Simulation summary

crystal & symmetry & case & theory & remark & highest phonon wavenumber at q = 0 (without LO–TO splitting) [cm⁻¹] & measured \\
\hline
LiGaS$_2$ & I-42d & - & PBEsol & without LO-TO splitting & 381 & - \\
LaAlSi & P-6m2 & cell parameters taken from LaAlGe & r2SCAN & without LO-TO splitting & 398 & unstrained LaAlSi (body-centered tetragonal, LaPtGe-type, I41md): highest zone-centre phonon = 422 cm⁻¹ (single crystal, 300 K, polarized Raman spectroscopy) \\
CuO & P42/mmc & - & optB88-vdW & without LO-TO splitting & 528 & CuO (monoclinic (tenorite), C2/c): highest zone-centre phonon = 625 cm⁻¹ (powder, 300 K, Raman spectroscopy) \\
Ca2LaNbO6 & C2/m & - & r2SCAN & without LO-TO splitting & 754 & - \\
AlB2-type ZrB$_2$ & P6/mmm & shear strain of +3% between the [0001] and [1-100] directions & r2SCAN & without LO-TO splitting & 772 & - \\
SnReS$_2$Se$_2$ & P-6m2 & - & r2SCAN+rVV10 & without LO-TO splitting & 358 & - \\
LuO$_2$ & C2/m & - & PBEsol & without LO-TO splitting & 895 & - \\
Mg4ZnO5 & I4/m & +0.5% biaxial strain in the (100) plane & PBEsol & without LO-TO splitting & 521 & - \\